Task: estimate the PBE result for InGaAlP3 [Cm] (-0.75% (100) biaxial strain).
Answer: volume 22 Å³ per atom

Task: estimate the PBE result for Y2Pt2AsSb [R3m].
Answer: density 9.137 g/cm³, mean distance to the nearest neighbour 2.794 Å, lattice constant a 4.619 Å, lattice constant c 22.57 Å and mean distance from the As site to its 4 nearest neighbours 2.830 Å

Q: What does MACE-MPA-0 (machine-learned potential) give for Sr4Sb2O [I4/mmm] (lattice parameters set to Sr4As2O values)?
A: The shear modulus (Hill average) is 34.08 GPa, the Young's modulus (Hill average) is 87.11 GPa, the elastic constant C11 is 122.0 GPa, the elastic constant C12 is 37.03 GPa, the elastic constant C13 is 37.81 GPa and the elastic constant C33 is 119.6 GPa.

Q: What does HSE06@PBE give for GaAs (+1.5% (001) biaxial strain)?
A: The computed band gap is 1.0 eV.
As measured, unstrained GaAs (cubic, F-43m) has a band gap of 1.4 eV (298 K).

Q: What does PBE give for Cs2NaLuCl6 double perovskite [Fm-3m]?
A: The density is 3.541 g/cm³, the mean distance to the nearest neighbour is 2.867 Å, the lattice constant a is 10.83 Å and the mean distance from the Lu site to its 6 nearest neighbours is 2.600 Å.
As measured, it has a = 10.655 Å (elpasolite (cubic K2NaAlF6 type), powder X-ray diffraction).

Task: estimate the PBEsol result for MgScGaSnN4 [Pm] (+3.6% (100) biaxial strain).
Answer: lowest optical phonon at the zone centre (negative if imaginary) 99.84 cm⁻¹

Task: estimate the r2SCAN result for GaAl4P4As [R3m] (at 4 GPa).
Answer: lattice constant a 3.844 Å, lattice constant c 47.08 Å, density 3.113 g/cm³, mean distance to the nearest neighbour 2.344 Å, shortest distance from P to its first shell of neighbours 2.335 Å and longest distance from P to its first shell of neighbours 2.347 Å

Task: estimate the PBE result for GaAlSb2 [P3m1].
Answer: density 4.687 g/cm³, mean distance to the nearest neighbour 2.691 Å, lattice constant a 4.389 Å, lattice constant c 7.227 Å and mean distance from the Sb site to its 4 nearest neighbours 2.695 Å

Task: estimate the PBEsol result for BaSrZr2O6 [Pmm2].
Answer: lowest optical phonon at the zone centre (negative if imaginary) 45.54 cm⁻¹, mean electronic relative permittivity 4.776 and long-wavelength refractive index (mean over directions) 2.186

Task: estimate the r2SCAN result for Ge9SnSi2 [Cm] (+4.5% uniaxial strain along [010]).
Answer: lattice constant a 14.89 Å, lattice constant b 4.197 Å, lattice constant c 9.551 Å, density 4.806 g/cm³, mean distance to the nearest neighbour 2.452 Å and shortest distance from Sn to its first shell of neighbours 2.596 Å

Q: What does LDA give for CdSiBi2 [P3m1] (remark: doubtful)?
A: The density of states within about 0.2 eV of the Fermi level is 0.450 states/eV per atom.

Task: estimate the PBE result for PtNiSi2 [Pmn2_1] (+0.75% [010] uniaxial strain).
Answer: density of states within about 0.2 eV of the Fermi level 0.300 states/eV per atom, energy relative to the unstrained cell 0.354 meV/atom and uniaxial stress, positive in tension 1.168 GPa

Q: What does PBEsol give for ScTaO2 [Pnnm] (+1% (100) biaxial strain)?
A: The longest distance from O to its first shell of neighbours is 2.252 Å and the strain normal to the (100) plane is -0.532 %.

Task: estimate the HSEsol result for a free-standing 2D crystal of PtS2 (lattice parameters set to PtSe2 values).
Answer: computed smallest direct gap 2.224 eV

Q: What does PBE give for Sc3AlN4 [P4/mmm] (+1.2% uniaxial strain along [110]) (remark: doubtful: the gap is so narrow that the bands may be crossed or inverted)?
A: The computed smallest direct gap is 0.085 eV.

Task: estimate the PET-MAD-S 1.6 (machine-learned potential) result for Ag2AlInTe4 [I-4] (remark: without LO-TO splitting).
Answer: top optical phonon 293 cm⁻¹

Q: What does PBEsol give for KScZr2O6 [Amm2] (at p = 16 GPa)?
A: The longest distance from K to its first shell of neighbours is 3.481 Å and the change in volume is -9.373 %.

Q: What does LAK give for AgGa [Pm-3m]?
A: The density of states within about 0.2 eV of the Fermi level is 0.360 states/eV per atom and the mean Fermi velocity is 12.31 10⁵ m/s.

Task: estimate the SevenNet-l3i5 (machine-learned potential) result for Fe7PtPd6 [P4/mmm] (remark: without LO-TO splitting).
Answer: top optical phonon 326 cm⁻¹

Q: What does PBEsol give for Al2B2N3Sb [P3m1] (at p = 10 GPa)?
A: The computed band gap is 0.0 eV.

Q: What does PBEsol give for rhombohedral BaTiO3 (+3% (0001) biaxial strain)?
A: The lattice constant a is 5.827 Å, the lattice constant c is 6.902 Å, the density is 5.723 g/cm³, the mean distance to the nearest neighbour is 2.052 Å, the shortest distance from Ba to its first shell of neighbours is 2.778 Å and the longest distance from Ba to its first shell of neighbours is 2.928 Å.
When unstrained BaTiO3 (R3m) is measured, a = 5.657, c = 6.957 Å (diffraction). When unstrained BaTiO3 (perovskite, P4mm) is measured, the density is 6 g/cm³ (approximate).

Task: estimate the MACE-MPA-0 (machine-learned potential) result for Ga2AlN3 [Cm] (+4.5% (100) biaxial strain).
Answer: energy relative to the unstrained cell 44.49 meV/atom and mean in-plane stress, positive in tension 13.51 GPa

Q: What does PET-OMat-S (machine-learned potential) give for WTiO4 [Cmmm] (remark: doubtful: it relaxed to a cell whose proportions differ from the given one's by over 8%)?
A: The volume is 12 Å³ per atom.

Q: What does PBE give for NaAuHg [P-6m2]?
A: The lattice constant a is 4.914 Å, the lattice constant c is 3.315 Å, the density is 10.07 g/cm³ and the mean distance to the nearest neighbour is 2.987 Å.

Q: What does PBE give for La2BiAl3O9 [Cmmm]?
A: The volume is 11 Å³ per atom.

Task: estimate the r2SCAN+rVV10 result for NaRbAu2 [Fm-3m].
Answer: computed band gap 0.0 eV

Q: What does PBE+U give for CrVMoO7 [P-1]?
A: The largest spin moment on one atom is 2.880 μB.

Q: What does GW (G0W0 from PBE) give for Mg2PI [P3m1] (lattice parameters set to Mg2PBr values)?
A: The computed band gap is 3.2 eV.

Q: What does PBEsol give for CoNi3Si2 [P2_1/m] (+2.4% (001) biaxial strain)?
A: The lattice constant a is 5.067 Å, the lattice constant b is 3.739 Å, the lattice constant c is 6.859 Å, the density is 7.442 g/cm³, the mean distance to the nearest neighbour is 2.282 Å and the shortest distance from Si to its first shell of neighbours is 2.246 Å.

Q: What does PBEsol give for AlSbFe2O6 [R3]?
A: The net moment is 0.0 μB per atom.

Q: What does vdW-DF give for La3TiAl2O9 [P4/mmm]?
A: The density of states within about 0.4 eV of the Fermi level is 0.206 states/eV per atom, the spin polarisation near the Fermi level is 34.16 % and the largest spin moment on one atom is 0.484 μB.

Q: What does HSE06@PBE give for a free-standing 2D crystal of W2MoS6 (uniaxial ΔL/L_0 = +2.4% along the in-plane direction orthogonal to a shortest lattice vector)?
A: The electron affinity is 3.7 eV.